We ran MACE-MPA-0 (machine-learned potential) on monoclinic RhTa5 [C2/m] and found that its cell volume per atom is 17.5 Å³/atom.
When Ba8Sn3GeP8 [P1] is calculated with PBEsol, the cell volume per atom is 30.3 Å³/atom.
When monoclinic NbTe2 [C2/m] (-1.5% biaxial strain in the (100) plane) is calculated with r2SCAN, the cell volume per atom is 27.2 Å³/atom. As measured, unstrained NbTe2 (C2/m) has a volume of 26.20 Å³/atom (diffraction).
When Ta2VO6 [P42/mnm] is calculated with r2SCAN (remark: not the ground state), the cell volume per atom is 11.5 Å³/atom. Experiment gives it a volume of 11.05 Å³/atom (diffraction).
When monoclinic HfTi2S4Se2 [Cm] is calculated with LDA, the cell volume per atom is 19.5 Å³/atom.
We ran PET-OMAD-S (machine-learned potential) on monoclinic Zr4Te5S [C2/m] (-3% (010) biaxial strain) and found that its cell volume per atom is 24.3 Å³/atom.
When orthorhombic BiBa2KO5 [Immm] (-1% (010) biaxial strain) is calculated with HSE06, the cell volume per atom is 18.4 Å³/atom.
When TaAu5 [Cmmm] is calculated with SCAN+rVV10, the cell volume per atom is 17.0 Å³/atom.